With PET-OMat-S (machine-learned potential), we obtain for Ga3P2As [I-4m2] a formation enthalpy of -0.38 eV atom⁻¹.
With PET-OMAD-S (machine-learned potential), we obtain for ordered HgSe0.25Te0.75 [R3m] a lowest zone-center optical phonon frequency (negative if imaginary) of 12.95 1/cm.
Calculations on MgAl2ZrO6 [P4/mmm] with DFT-r2SCAN yield a volume of 9.5 Å³/atom.
Calculations on SrCaAl2O6 [P4/mmm] (-0.75% axial strain in the [001] direction) with MACE-MPA-0 (machine-learned potential) yield a volume of 11.1 Å³/atom.
With PET-OMat-S+D3(BJ) (machine-learned potential), we obtain for ordered WSe1.5Te0.5 [Pmm2] a compression modulus of 53 GPa.
With PET-OMat-S (machine-learned potential), we obtain for TiTaNb5N7 [I4mm] (shear strain of +1.2% between the [001] and [100] directions) a strain energy per atom of 0.365 meV per atom and a shear component of the stress tensor of 0.822 GPa.
With DFT-PBE, we obtain for Al2InGaO6 [R3] (+1.6% uniaxial strain along [11-20]) a CBM effective mass of 0.31 m_0.
Calculations on TiWO5 [Amm2] with DFT-PBE (remark: doubtful: the average over energy may be far from the value at the Fermi level itself, and can even change the other way) yield a density of electronic states g(E) within roughly 0.2 eV on either side of the Fermi level of 0.083 states/eV per atom.
Calculations on AgTiS2 [R3m] (at the lattice parameters of AgZrS2) with revPBE yield a density of electronic states g(E) within roughly 0.2 eV on either side of the Fermi level of 0.567 states/eV per atom, a mean magnitude of the group velocity on the Fermi surface of 2.113 10⁵ m/s, a degree of spin polarisation around E_F of 61.35 % and a maximum local spin moment of 0.748 μB.
Calculations on KSn2Cl5 [I4/mcm] with HSE06@PBE yield a theoretical min. direct gap of 3.893 eV.
With DFT-PBE, we obtain for Tl2MnCoBr6 [P-3m1] a formation enthalpy of -0.74 eV atom⁻¹.
With HSE06@PBE, we obtain for SnZrS4 [P3m1] a theoretical band-gap energy of 1.86 eV.
With DFT-PBE, we obtain for HfTiV2O8 [P2] a volume of 12.0 Å³/atom.
Calculations on CaF2 (calcium fluoride) [P4/mmm] with DFT-PBE yield a theoretical min. direct gap of 5.759 eV. When CaF2 (Fm-3m) is measured, the smallest direct gap is 12.1 eV (far-UV reflectance).
Calculations on RuNiPt2 [P4/mmm] (at the lattice parameters of RuNiCu2) with DFT (LDA) yield a density of electronic states g(E) within roughly 0.2 eV on either side of the Fermi level of 1.188 states/eV per atom, a mean magnitude of the group velocity on the Fermi surface of 3.687 10⁵ m/s and a maximum local spin moment of 0.000 μB.
With DFT-PBE, we obtain for K2Mn2O3 [P21/c] (-0.75% biaxial strain in the (100) plane) a maximum local spin moment of 4.339 μB, a strain energy per atom of 0.629 meV per atom and a ⟨σ_∥⟩ (tension positive) of -0.741 GPa.